Compound, Space group, Theory, Result, expt.
delafossite LaCuO2, R-3m, optB86b-vdW, unit-cell edge length a 3.837 Å; c 16.966 Å, "a = 3.83, c = 17.1 Å (diffraction)"
Y-Ga compound YGa, Cmcm, HSE06+D3, mean atomic volume 22.9 A^3/atom, volume 23.79 Å³/atom (diffraction)